DFT results

tetragonal MgTi$_{2}$Mo in P4/mmm
functional: r²SCAN
a-axis length: 3.242 Å
lattice parameter c: 6.746 Å
ρ$_{calc}$: 5.057 g/cm^3
mean nearest-neighbor separation: 2.773 Å

trigonal Ca$_{3}$Se$_{2}$Te in P-3m1, at 3 gigapascals
functional: r²SCAN
a-axis length: 4.223 Å
lattice parameter c: 10.38 Å
ρ$_{calc}$: 4.204 g/cm^3
mean nearest-neighbor separation: 2.967 Å
shortest Ca–X distance (X in the first shell): 2.943 Å
largest Ca–ligand distance in the first coordination shell: 3.083 Å

hexagonal Zr$_{3}$PtAl$_{3}$Si$_{2}$ in P-62m
functional: GGA-PBEsol
a-axis length: 6.700 Å
lattice parameter c: 3.880 Å
ρ$_{calc}$: 6.670 g/cm^3
mean nearest-neighbor separation: 2.636 Å

beta-diarsenic tritelluride, +0.8% (0001) biaxial strain
functional: r2SCAN+D3(BJ)
a-axis length: 4.077 Å
lattice parameter c: 29.39 Å
ρ$_{calc}$: 6.272 g/cm^3
mean nearest-neighbor separation: 2.863 Å
shortest Te–X distance (X in the first shell): 2.834 Å
largest Te–ligand distance in the first coordination shell: 2.980 Å
experiment: unstrained As2Te3 (R-3m): a = 4.047, c = 29.492 Å (300 K, powder diffraction); unstrained As2Te3 (monoclinic, C2/m): density = 6.25 g/cm³

monoclinic Pb$_{3}$S$_{2}$I$_{2}$ in C2/m
functional: r²SCAN
a-axis length: 13.98 Å
lattice parameter b: 4.291 Å
lattice parameter c: 8.453 Å
ρ$_{calc}$: 6.236 g/cm^3
mean nearest-neighbor separation: 2.919 Å
β angle of the conventional unit cell: 99.40 degrees

Cd2HgSe3 in Cc, -1.5% biaxial strain in the (001) plane
functional: r²SCAN
a-axis length: 7.418 Å
lattice parameter b: 12.85 Å
lattice parameter c: 7.616 Å
ρ$_{calc}$: 6.410 g/cm^3
mean nearest-neighbor separation: 2.642 Å
shortest Hg–X distance (X in the first shell): 2.660 Å

rhombohedral SrPbS$_{2}$ in R-3m
functional: r²SCAN
a-axis length: 4.255 Å
lattice parameter c: 20.89 Å
ρ$_{calc}$: 5.458 g/cm^3
mean nearest-neighbor separation: 3.007 Å

rhombohedral ordered Ga$_{0.25}$Al$_{0.75}$N in R3m, -1% (0001) biaxial strain
functional: r²SCAN
a-axis length: 3.081 Å
lattice parameter c: 30.62 Å
ρ$_{calc}$: 4.089 g/cm^3
mean nearest-neighbor separation: 1.888 Å
shortest Ga–X distance (X in the first shell): 1.916 Å
largest Ga–ligand distance in the first coordination shell: 1.956 Å

trigonal MgHgZnSe$_{3}$ in P3m1, -3% (11-20) biaxial strain
functional: HSE
a-axis length: 4.145 Å
lattice parameter c: 9.979 Å
ρ$_{calc}$: 5.734 g/cm^3
mean nearest-neighbor separation: 2.503 Å
shortest Se–X distance (X in the first shell): 2.433 Å
largest Se–ligand distance in the first coordination shell: 2.627 Å

trigonal LaZrCo$_{2}$Ge$_{2}$ in P-3m1
functional: r²SCAN
a-axis length: 4.213 Å
lattice parameter c: 7.184 Å
ρ$_{calc}$: 7.418 g/cm^3
mean nearest-neighbor separation: 2.589 Å

tetragonal TiRhCu$_{2}$ in I4/mmm
functional: r²SCAN
a-axis length: 3.567 Å
lattice parameter c: 8.156 Å
ρ$_{calc}$: 8.893 g/cm^3
mean nearest-neighbor separation: 2.522 Å

monoclinic ZrSnSe$_{2}$Te$_{2}$ in C2/m
functional: r2SCAN+D3(BJ)
a-axis length: 6.752 Å
lattice parameter b: 3.899 Å
lattice parameter c: 12.92 Å
ρ$_{calc}$: 6.082 g/cm^3
mean nearest-neighbor separation: 2.812 Å
mean nearest-neighbour (NN) distance of zirconium for a coordination number of 6: 2.888 Å